## MnPd₂Zn in Fm3̄m, #225
LDA results
cell volume per atom: 13 Å3/atom

## La₂Ru₂SnSi in P4mm, #99
PBEsol results
cell volume per atom: 23 Å3/atom

## Rh5Pt4 in I4/mmm
MACE-MPA-0 (machine-learned potential) results
cell volume per atom: 15 Å3/atom

## GaIn2AlN4 in P4/mmm
PBEsol results
cell volume per atom: 11 Å3/atom

## Nb₄Cu₃ in P6/mmm, #191
PET-MAD-S 1.6 (machine-learned potential) results
cell volume per atom: 15 Å3/atom

## Lu₃IrO in R3̄c, #167
PBEsol results
cell volume per atom: 18 Å3/atom

## Sr2Co4CuSb3 in P-4m2
r²SCAN results
cell volume per atom: 20 Å3/atom

## Cu2CdSnTe4 in I-42m
vdW-DF2 results
cell volume per atom: 34 Å3/atom

## C49 HfGe₂
r²SCAN results
cell volume per atom: 18 Å3/atom
experiment: volume 18.03 Å³/atom (diffraction)

## TiMnCo₂ in P4/mmm, #123
r²SCAN results
remark: doubtful
cell volume per atom: 13 Å3/atom

## C₂H₄Sb₄ in Cc, #9, at 4.5 GPa
HSE06+D3(BJ) results
cell volume per atom: 14 Å3/atom

## Lu₂Ni₈ZnAu in P4̄m2, #115
PET-OMat-S (machine-learned potential) results
cell volume per atom: 14 Å3/atom